1. arsenopyrite-type cobalt diantimonide: LDA heat of formation -0.2 eV/atom; vs lab value: formation enthalpy -54 kJ/mol (298 K)
2. InAl5N6 (space group Cm, No. 8): PET-MAD-S 1.6 (machine-learned potential) heat of formation -1.4 eV/atom
3. SnSiGe2 (space group I-42d, No. 122): PET-OMAD-S (machine-learned potential) heat of formation 0.0 eV/atom
4. tetragonal germania: PBEsol heat of formation -1.8 eV/atom; vs lab value: formation enthalpy -580.1 kJ/mol (298.15 K)
5. BaCaPd4As4 (space group I4/mmm): LAK (remark: doubtful: it includes the strain energy of another functional's geometry) heat of formation -0.7 eV/atom
6. Hg4Zn6Te5SSe4 (space group Pm, No. 6): PET-OMat-S (machine-learned potential) heat of formation -0.4 eV/atom
7. scandia (space group R3m, No. 160): PBEsol heat of formation -3.5 eV/atom; vs lab value: Sc2O3 (Ia-3): formation enthalpy -455.4 kcal/mol (298 K)
8. orpiment (arsenic(III) sulfide), sheet, 1-layer slab: LDA (remark: doubtful: it includes the strain energy of another functional's geometry) heat of formation -0.1 eV/atom
9. Mg3ZnSe4 (space group P-43m, No. 215): PET-MAD-S 1.6 (machine-learned potential) heat of formation -1.3 eV/atom
10. InGa3Se2S2 (space group Pm, No. 6): PBE+D3(BJ) heat of formation -0.6 eV/atom
11. Si6Sn3Ge2C (space group P3, No. 143): r2SCAN heat of formation 0.2 eV/atom
12. MgGe3O4 (space group P2_1/m, No. 11): SevenNet-l3i5 (machine-learned potential) heat of formation -1.4 eV/atom
13. Bi4S3Te3 (space group C2/m): r2SCAN+D4 (remark: doubtful: it includes the strain energy of another functional's geometry) heat of formation -0.3 eV/atom
14. InAlO3 (space group C2/m, No. 12): PBE heat of formation -2.2 eV/atom
15. SnBiSbTe4 (space group C2/m, No. 12): PET-MAD-S 1.6 (machine-learned potential) (remark: doubtful: it includes the strain energy of another functional's geometry) heat of formation -0.2 eV/atom
16. Zr2SnPbH6 (space group Amm2, No. 38): PBEsol (remark: doubtful: it includes the strain energy of another functional's geometry) heat of formation -0.2 eV/atom